Computed values

Crystal & Symmetry & Case & measured & Method & Remark & Result \\
\hline
tetragonal PbMgSe2 & P4/mmm & P-1 order with 67% unlike pairs & - & PET-OMat-S (machine-learned potential) & - & transverse speed of sound in a polycrystal 2.190 km/s; elastic Debye temperature 244.4 K \\
orthorhombic MnCo5 & Cmmm & - & - & PBEsol & - & lattice constant a 3.466 Å; lattice constant b 10.54 Å; lattice constant c 3.454 Å; density 9.206 g/cm³; mean distance to the nearest neighbour 2.414 Å \\
La2AlInO6 & R-3 & - & - & HSE06 & - & volume 12 Å³/atom \\
trigonal Cd3ZnS2Te2 & P3m1 & - & - & AK13 & - & mean electron effective mass 0.26 m_e \\
monoclinic Pt5PdTe12 & C2/m & - & - & r2SCAN+D3(BJ) & - & density 9.289 g/cm³; mean distance to the nearest neighbour 2.687 Å; lattice constant a 6.916 Å; lattice constant b 11.99 Å; lattice constant c 11.49 Å; β of the conventional cell 101.5 ° \\
Sr2Ca3Pt2 & C2/m & - & - & optB86b-vdW & doubtful: it includes the strain energy of another functional's geometry & formation energy -0.7 eV/atom \\
tetragonal HfZr4In & P4/mmm & - & - & PBEsol & - & volume 22 Å³/atom \\
tetragonal Pt4AuNi5 & P4/mmm & spins ferromagnetic & - & HSE06 & - & net magnetic moment 0.7 μB/atom \\
trigonal Cr2Ru & P-3m1 & - & - & r²SCAN & doubtful & bulk modulus 161 GPa \\
tetragonal Ba2YFe3O8 & P4/mmm & -2.25% biaxial strain in the (100) plane & unstrained Ba2YFe3O8 (P4/mmm): a = 3.917, c = 11.825 Å (295 K, neutron powder diffraction) & r²SCAN & - & lattice constant c 11.65 Å; density 6.145 g/cm³; mean distance to the nearest neighbour 2.075 Å; shortest distance from O to its first shell of neighbours 1.835 Å; longest distance from O to its first shell of neighbours 2.138 Å; strain normal to the (100) plane 2.201 % \\
tetragonal Cu4Si & I4/m & -0.5% uniaxial strain along [110] & - & r2SCAN+D3(BJ)-ATM & - & volume 11 Å³/atom \\
trigonal Li9Mg2CdO3 & P-3m1 & - & - & MACE-MPA-0 (machine-learned potential) & - & elastic constant C44 21.95 GPa; Poisson's ratio (Hill average) 0.249; longitudinal speed of sound in a polycrystal 5.834 km/s; transverse speed of sound in a polycrystal 3.373 km/s; elastic Debye temperature 466.5 K \\
cinnabar-type HgSe & P3221 & at 1 GPa & HgSe (F-43m) at ambient pressure: band gap = 0.0 eV (zero-gap material) & HSE06 & - & computed band gap 1.3 eV \\
rhombohedral BaAgCl6 & R-3m & - & - & SevenNet-0 (machine-learned potential) & - & formation energy -1.1 eV/atom \\
monoclinic Co2PtPd8 & C2/m & - & - & r²SCAN & - & density of states within about 0.4 eV of the Fermi level 0.977 states/eV per atom; spin polarisation near the Fermi level -36.12 %; largest spin moment on one atom 2.308 μB \\
CsCl-type MgO & - & at 4 GPa & - & r²SCAN & - & mean electron effective mass 0.32 m_e \\
rhombohedral YbOCl & R-3m & -1% uniaxial strain along [11-20] & - & HSE06+D3 & - & volume 18 Å³/atom \\
rhombohedral NiPd3Te6 & R3m & - & - & MACE-MPA-0 (machine-learned potential) & - & formation energy -0.3 eV/atom \\
monoclinic MnFe6 & C2/m & +3% uniaxial strain along [010], other dimensions held & - & MACE-MPA-0 (machine-learned potential) & not the ground state & energy relative to the unstrained cell 5.593 meV/atom; uniaxial stress, positive in tension 5.191 GPa \\
IrAgCu2Al4 & P3m1 & - & - & MACE-MPA-0 (machine-learned potential) & - & elastic constant C44 32.23 GPa; Poisson's ratio (Hill average) 0.372; longitudinal speed of sound in a polycrystal 4.827 km/s; transverse speed of sound in a polycrystal 2.176 km/s; elastic Debye temperature 294.3 K \\
tetragonal CsKVF2Br4 & I-4m2 & - & - & SevenNet-0 (machine-learned potential) & - & lowest optical phonon at the zone centre (negative if imaginary) -26.84 cm⁻¹ \\
orthorhombic Sn2MgO3 & Pmn2_1 & +2% biaxial strain in the (001) plane, other dimensions held & - & BLYP & - & hole mass (harmonic mean over directions) 0.732 m_e \\
orthorhombic BiNSe2F6 & Cmmm & - & - & rev-vdW-DF2 & doubtful: two programs disagree under rev-vdW-DF2 & mean electron effective mass 1.70 m_e \\
orthorhombic Tl2LiAgBr2Cl2 & Pmm2 & - & - & LDA & doubtful: it includes the strain energy of another functional's geometry & formation energy -1.1 eV/atom \\
trigonal HfPtS3Te & P3m1 & - & - & r2SCAN+rVV10 & - & formation energy -1.1 eV/atom \\
orthorhombic NbB & Pnma & - & - & MS0 & doubtful: it includes the strain energy of another functional's geometry & formation energy -0.7 eV/atom \\
cubic LiSbF6 & Fm-3m & - & - & WC & - & mean electron effective mass 1.06 m_e \\
NbTa3C2 & C2/m & +3% biaxial strain in the (001) plane & - & MACE-MPA-0 (machine-learned potential) & - & volume 14 Å³/atom \\
Ti2NbCo6Ni3 & R3m & - & - & r2SCAN+SOC & - & density of states within about 0.4 eV of the Fermi level 0.943 states/eV per atom \\
tetragonal Ta2Ni12AlGa & I4/mmm & - & - & PET-OMat-S (machine-learned potential) & - & lowest optical phonon at the zone centre (negative if imaginary) 108.5 cm⁻¹ \\
tetragonal ScMnPt2 & P4/mmm & -3.6% biaxial strain in the (001) plane & - & WC & - & volume 15 Å³/atom \\
rhombohedral Pb3Si4C3 & R3m & - & - & PBEsol & doubtful & density of states within about 0.2 eV of the Fermi level 0.270 states/eV per atom \\